formula, symmetry, system, functional, remark, computed bandgap energy [eV], observed
TaZrTi2N4, "Pmm2, orthorhombic", -, HSE12+SOC, -, 0.0, -
Rb3AgTe, "P63/m, hexagonal", fixed Cs3AgTe cell, HSE06, -, 0.0, -
β-silver aluminium oxide, -, uniaxial [001] strain of +1.5%, SCAN0, -, 3.4, unstrained AgAlO2 (Pna21): band gap = 2.95 eV (powder)
TiTaAl2, "Cmmm, orthorhombic", -, PBEsol+DMFT, -, 0.0, -
GaBP2, R3m, +2% biaxial strain in the (0001) plane, optPBE-vdW, -, 0.8, -
CsK2OI, P4/mmm, -, HSE06, -, 1.6, -
Ba4AsSe2I, "P2/m, monoclinic", -, B3LYP, -, 1.5, -
TlCdFCl2, "P21/m, monoclinic", -, rVV10, -, 3.2, -
mercury(II) selenide, "P3221, trigonal", "-2.25% strain along the [1-100] axis, no transverse cell relaxation", HSE06, -, 2.0, unstrained HgSe (F-43m): band gap = 0.0 eV (zero-gap material)
Cd3MgS3Te, "P3m1, trigonal", -, PBEsol, doubtful: the gap is so narrow that the bands may be crossed or inverted, 0.1, -
Ga2Al2P3Sb, "C2, monoclinic", at 1.5 GPa, HSE06, -, 1.7, -
Si2GeO6, "Cc, monoclinic", -, HSE06, -, 6.8, -
BaVNiP2, I-4m2, +1.6% biaxial strain in the (110) plane, HSE06, -, 0.0, -
CdB, "R-3m, rhombohedral", -, HSE06, -, 0.0, -
Mg3Zn4S5Se2, "R3m, rhombohedral", -, r2SCAN, -, 2.5, -
KTlSSe, "I212121, orthorhombic", -, TASK, -, 1.7, -